Calculated properties

With r2SCAN+rVV10, we obtain for InNbO2F2 (Pca21) a modulus of rigidity (G) of 24 GPa and a Young's modulus (Y) of 57 GPa. With r2SCANh, we obtain for CdSn3GeTe4Se (P3m1) an E_f of -0.28 eV atom⁻¹. With Boltzmann equation in the hybrid HSE06, we obtain for Tl2MgNiAl10F36 (P-1) (temperature: 300) (remark: without scattering by spins) a direction-averaged lattice thermal conductivity κ_lat at 300 K from the HSE06 phonon BTE of 2.60 W m-1 K-1, a κL along the lowest-κ direction at 300 K (HSE06, BTE) of 2.09 W m-1 K-1 and a max/min LTC anisotropy at 300 K (DFT-HSE06 + BTE) of 1.47. Calculations on CsTlP2S6 (Imm2) with DFT-r2SCAN yield an E_f of -0.63 eV atom⁻¹. With DFT-r2SCAN, we obtain for the Ca2TlIn(321) surface (Fm-3m) a WF of 3.22 eV. With DFT-r2SCAN, we obtain for M-type YTaO4 a modulus of rigidity (G) of 77 GPa and a Young's modulus (Y) of 200 GPa. Measurements on YTaO4 (P2/c) find a Young's modulus of 182 GPa (film, nanoindentation). With r2SCAN+rVV10, we obtain for ZnSn7O8 (R3) a cell volume per atom of 18.4 Å³ per atom. With DFT-r2SCAN, we obtain for Sc8O7 (R-3m) an E_f of -2.91 eV atom⁻¹. With r2SCANh, we obtain for Li3Ta3OS2F12 (P4/n) a computed Eg (direct) of 4.54 eV, a computed band-gap energy (incl. SOC) of 4.39 eV, a crystal density of 4.37 g/cc and an E_compound − E_competing phases of 44 meV/atom. With vdW-DF-cx, we obtain for SbF2 (P-3) an E_f of -1.80 eV atom⁻¹. With HSE06, on the structure from r2SCAN+U, of the electrons alone, at long wavelengths, we obtain for CrTaO4 (P2/c) an index of refraction of 2.232 and a birefringence of 0.078. Calculations on TlBa2NbO6 (Fm-3m) with G₀W₀@r2SCAN yield a G0W0 Fermi surface complexity factor for electrons of 2.9, a minimum eigenvalue of the G0W0 electron effective mass tensor of 0.32 m_e, a maximum eigenvalue of the G0W0 electron effective mass tensor of 0.32 m_e, an assured Nv*K* for electrons from one-shot GW of 2.9 and an assured DOS mass md* for electrons from G₀W₀ of 0.66 m_e. With r2SCAN+rVV10, from the Fermi surface, we obtain for BaIn2Bi (Cmcm) a mean intraband plasma frequency of 4.56 eV. With DFT-r2SCAN, we obtain for ZrAg2 (P6/mmm) a computed VBM–CBM gap of 0.00 eV. With DFT-r2SCAN, we obtain for LuHfN2 (P4/mmm) an E_f of -1.99 eV atom⁻¹. Calculations on Nb6V3O11 (Cm) with r2SCAN+U yield an E_f of -2.44 eV atom⁻¹.